First-principles data

Crystal  Symmetry  Functional  Remark  Result  experiment
Li$_{2}$KBO$_{3}$  #38  GGA-PBEsol  -  mean atomic volume 14.6 Å³ per atom  Li2KBO3 (Pnma): volume 11.82 Å³/atom (diffraction)
K2TiOF4  P4mm  r2SCAN+rVV10  -  lowest optical phonon frequency ω$_{opt}$(Γ) 86 cm^-1; highest Γ-point phonon frequency including LO–TO splitting 851 cm^-1  -
NaHS·H$_{2}$O  #12  rev-vdW-DF2  -  enthalpy of formation -0.88 eV per atom  -
LaCBr  C2/m  GGA-PBEsol  -  mean atomic volume 25.4 Å³ per atom  -
Ni3TeO6  R3  r²SCAN  the magnetic order is undecided  max. atomic moment 1.63 μ_B; magnetisation μ$_{0M}$ 0.00 T; energy of the lowest non-ferromagnetic order relative to the ferromagnetic state -18 meV per magnetic atom  ordered moment 2.03 μB (for Ni, neutron powder diffraction)
HfZrCu  I4mm  isotropic Eliashberg theory in r2SCAN  -  superconducting T$_{c}$ within the isotropic approximation to Eliashberg theory 0.0 K  -
MgAl2Ge2O8  Cmce  r²SCAN  -  total magnetic moment per atom 0.00 μB per atom  -
AgScS2  R-3m  r2SCAN+rVV10  without LO-TO splitting  maximum zone-center phonon frequency (no LO-TO splitting) 306 cm^-1  -
CaLiSb$_{2}$  #129  r2SCAN+rVV10  -  enthalpy of formation -0.71 eV per atom  -
Au$_{3}$Cs$_{3}$Sb$_{2}$  #166  r²SCAN  -  electronic part of the relative permittivity (ε$_{el}$) 7.30  -
AgO (silver monoxide)  #131  GGA-PBEsol  -  total magnetic moment per atom 0.00 μB per atom  -
CsNbS3  P63mc  r2SCAN+rVV10  -  density 3.87 g cm⁻³; signed distance to the hull of all other phases (positive above) 21 meV/atom; cohesion energy 4.67 eV per atom  -
FeTlOF$_{2}$  #123  HSE06  -  theoretical smallest valence-to-conduction band separation at the same k-point 2.78 eV  -
Rb$_{2}$NaH$_{6}$B  #156  r2SCAN+rVV10  -  total magnetic moment per atom 0.00 μB per atom  -
Sn$_{3}$Li$_{7}$  #11  r2SCAN, from the optical spectrum  -  ħω_p (Drude) 3.30 eV  -
AlTbGeTe  #156  GGA-PBEsol  -  density 6.19 g cm⁻³; DOS(E$_{F}$) 0.03 per eV per atom  -